{"formula": "hexagonal YTlSeTe", "sg": "P-6m2", "xc": "PET-OMat-S (machine-learned potential)", "formation energy [eV atom⁻¹]": -1.23}
{"formula": "rhombohedral Sc5SeP4", "sg": "R-3m", "xc": "r2SCAN", "electronic DOS in a window of about ±0.2 eV centered on the Fermi energy [states/eV per atom]": 0.218}
{"formula": "trigonal SrSiTaVO8", "sg": "P3", "xc": "PET-OMat-S (machine-learned potential)", "mean atomic volume [Å3/atom]": 14.6}
{"formula": "tetragonal Ag8Pb", "sg": "I4/mmm", "xc": "BLYP", "remark": "doubtful: it includes the strain energy of another functional's geometry", "formation energy [eV atom⁻¹]": 0.11}
{"formula": "rhombohedral Ag2ZrCl6", "sg": "R-3", "xc": "rev-vdW-DF2", "formation energy [eV atom⁻¹]": -1.34}
{"formula": "orthorhombic LiAg2Cl3", "sg": "Cmcm", "xc": "LDA", "formation energy [eV atom⁻¹]": -0.99}
{"formula": "cubic NaBaTiBiO6", "sg": "F-43m", "case": "(001)-plane biaxial strain: -0.5%", "xc": "HSE06", "mean atomic volume [Å3/atom]": 13.0}
{"formula": "orthorhombic V3WCo2Ge3", "sg": "Amm2", "xc": "SevenNet-l3i5 (machine-learned potential)", "remark": "doubtful: it relaxed to a cell whose proportions differ from the given one's by over 8%; without LO-TO splitting", "maximum zone-center phonon frequency (no LO-TO splitting) [1/cm]": 318}
{"formula": "C12H14N4O6Zn", "sg": "P-1", "case": "at 2 GPa", "xc": "rVV10", "mean atomic volume [Å3/atom]": 8.6, "observed": "C12H14N4O6Zn (P-1) at ambient pressure: volume = 9.92 Å³/atom (293 K, diffraction)"}
{"formula": "monoclinic BaFe2N4O14", "sg": "C2/c", "xc": "r2SCAN", "calculated bandgap energy [eV]": 0.00}
{"formula": "trigonal HfV3Pb2C2", "sg": "P3m1", "xc": "PET-OMAD-S (machine-learned potential)", "G_VRH [GPa]": 67.71, "E_VRH [GPa]": 173.4, "elastic constant C11 [GPa]": 233.0, "elastic constant C12 [GPa]": 85.39, "elastic constant C13 [GPa]": 84.24, "elastic constant C33 [GPa]": 213.5}
{"formula": "Al2Ga2PAs3", "sg": "F-43m", "xc": "GFN1-xTB (tight binding)", "mean atomic volume [Å3/atom]": 22.5}
{"formula": "D0a MoNi3", "xc": "r2SCAN", "electronic DOS in a window of about ±0.2 eV centered on the Fermi energy [states/eV per atom]": 0.728}
{"formula": "orthorhombic CoGaAl2", "sg": "Cmcm", "case": "(010)-plane biaxial strain: -1%", "xc": "HSE06", "mean atomic volume [Å3/atom]": 13.7}
{"formula": "hexagonal Cs4RbKBi2", "sg": "P-6m2", "xc": "r2SCAN", "calculated bandgap energy [eV]": 0.24}
{"formula": "trigonal Li2TeCl6", "sg": "P-31m", "case": "+4.5% [1-100] uniaxial strain", "xc": "GLLB-SC", "calculated Eg (direct) [eV]": 4.226}